DFT results

orthorhombic Ca₄PtZn₃ in Pmm2
functional: r2SCAN
net magnetic moment: 0.0 μB per atom

orthorhombic ordered W₀.₉₃₇₅Mo₀.₀₆₂₅Rh₃ in Fmm2
functional: r2SCAN
shear modulus: 146 GPa
Young's modulus: 380 GPa

monoclinic Ti₆C₅ in C2/m
functional: LDA
density: 4.95 g/cm³
energy above competing phases: -21 meV/atom
states at Fermi level: 0.28 per eV per atom

tetragonal PtSnO₄ in I4₁md, neutral V_O
functional: HSE06
change of the net moment by a vacancy: 0.00 μB

rhombohedral CdAlSbTe in R3m
functional: HSE06
calculated least direct gap: 1.75 eV
calculated band gap with spin-orbit coupling: 1.49 eV

monoclinic Ag₄BiIn₃(SeO₄)₈ in C2/m, (201̄) slab
functional: r2SCAN
remark: may be polar
surface energy: 0.8 J/m²

Nb2O5 in C2
functional: r2SCAN
volume: 11 Å³ per atom
experiment: Nb2O5 (C2/c): volume 11.91 Å³/atom (diffraction)

tetragonal AgIn₃As₂Se₂ in P4̄m2
functional: HSE06+D3
volume: 27 Å³ per atom